First-principles data

Calculations on NiPt₃S₄ (Fmmm, #69) with LDA yield a ΔEf of -0.50 eV/atom.
Calculations on Sn2Pb3Si3 (Amm2) with HSE06 (remark: doubtful: it includes the strain energy of another functional's geometry) yield a ΔEf of 0.33 eV/atom.
With SevenNet-0 (machine-learned potential), we obtain for MgIn2SiN4 (I-42m) a Voigt–Reuss–Hill shear modulus of 65.40 GPa, a Young's modulus (Voigt–Reuss–Hill average) of 169.3 GPa, an elastic tensor component C11 of 191.2 GPa, an elastic tensor component C12 of 100.8 GPa, an elastic tensor component C13 of 114.8 GPa and an elastic tensor component C33 of 191.8 GPa.
With r2SCAN, we obtain for L12 PtCu₃ (+2% biaxial strain in the (110) plane) an average volume per atom of 12.8 Å3/atom.
Calculations on B₃AlAs₄ (Amm2, #38) with PBEsol (remark: without LO-TO splitting) yield a maximum zone-center phonon frequency (no LO-TO splitting) of 664 cm⁻¹.
With HLE17, we obtain for PbCd3SeTe3 (Pmm2) (+1% biaxial strain in the (001) plane, other dimensions held) (remark: doubtful) a hole effective mass mh* harmonically averaged over directions of 1.191 mₑ.
Calculations on Ir₅Co₇ (P3m1, #156) with MACE-MPA-0 (machine-learned potential) (remark: not the ground state) yield a lowest optical phonon frequency at Γ (imaginary shown as negative) of 29.70 cm⁻¹.
Calculations on Sc₈AlInBi₂N₄ (Imm2, #44) with PBEsol yield an average volume per atom of 16.8 Å3/atom.
Calculations on 3R-WS₂ (+1% uniaxial strain along [1-100]) with SevenNet-l3i5+D3(BJ) (machine-learned potential) yield an E_strained − E_unstrained of 0.871 meV per atom and an axial stress under uniaxial loading (tensile positive) of 1.606 GPa.
With r²SCAN+D3(BJ), we obtain for thortveitite-type In₂Ge₂O₇ (+4.5% shear strain between [001] and [010]) a CBM effective mass of 0.26 mₑ.
Calculations on NaLaIn₂I₆ (R3, #146) with PET-OMat-S (machine-learned potential) yield a ΔEf of -1.18 eV/atom.
Calculations on Ni₃Se (Cmcm, #63) with PBEsol yield a ΔEf of 0.00 eV/atom.
Calculations on L12 VRh₃ (+1.6% biaxial strain in the (111) plane) with CHGNet 0.3.0 (machine-learned potential) yield an E_strained − E_unstrained of 6.458 meV per atom and a mean in-plane normal stress in the tension-positive convention of 4.418 GPa.
With rVV10, we obtain for C₃H₅N₃O₈ (Cmc2₁, #36) (-0.5% biaxial strain in the (001) plane) an average volume per atom of 10.0 Å3/atom. Measurements on unstrained C3H5N3O8 (Cmc21) find a volume of 10.48 Å³/atom (293 K, diffraction).
With r2SCAN, we obtain for TaPbSe₂ (P6₃/mmc, #194) a D_calc of 9.241 g/cm^3, a mean nearest-neighbor separation of 2.711 Å, a cell length a of 3.468 Å, a c-axis lattice parameter of 18.84 Å and an average Pb-site bond length (2 nearest neighbors) of 3.063 Å.
Calculations on monoclinic tetrathiafulvalene (C₆H₄S₄) with r²SCAN+D3(BJ) yield a computed band-gap energy of 1.40 eV.
With r²SCAN+rVV10, we obtain for C₆H₁₂N₂PdS₄ (P1̄, #2) (-1% biaxial strain in the (100) plane) an average volume per atom of 10.8 Å3/atom.
Calculations on Rh (Fm-3m) (+1.2% uniaxial strain along [111]) with PBEsol yield a near-Fermi-level density of states (DOS, window half-width ≈ 0.2 eV) of 1.309 states/eV per atom, a mean magnitude of the group velocity on the Fermi surface of 6.096 10⁵ m/s, an E_strained − E_unstrained of 3.079 meV per atom and an axial stress under uniaxial loading (tensile positive) of 6.134 GPa.
With PBEsol+SOC, we obtain for Fe2Pt3Pd7 (C2/m) (+5.4% shear strain between [010] and [100]) a near-Fermi-level density of states (DOS, window half-width ≈ 0.4 eV) of 1.056 states/eV per atom, a largest local spin magnetic moment μ_spin of 3.212 μB and a largest magnitude of the atomic orbital moment μL of 0.067 μB.
Calculations on CaRhPdGe₂ (I4̄m2, #119) with PET-OMat-S (machine-learned potential) yield a Voigt–Reuss–Hill shear modulus of 32.18 GPa, a Young's modulus (Voigt–Reuss–Hill average) of 86.12 GPa, an elastic tensor component C11 of 124.5 GPa, an elastic tensor component C12 of 53.27 GPa, an elastic tensor component C13 of 78.34 GPa and an elastic tensor component C33 of 141.4 GPa.
With MS0, we obtain for CdSnMg2O4 (Pmm2) a median energy of optical transitions of 4.457 eV.
With r2SCAN, we obtain for HfTi₂Zn₂Al₂ (Cm, #8) (Cm order with 70% unlike pairs) an average volume per atom of 16.2 Å3/atom.
Calculations on Ba₂CaNbS₆ (C2/m, #12) (at 2 GPa) with PBEsol yield a near-Fermi-level density of states (DOS, window half-width ≈ 0.2 eV) of 0.446 states/eV per atom.
With WC, we obtain for LiSr₂AuO₄ (P4/mmm, #123) (+2% biaxial strain in the (001) plane, other dimensions held) a computed direct gap Eg,dir of 1.230 eV.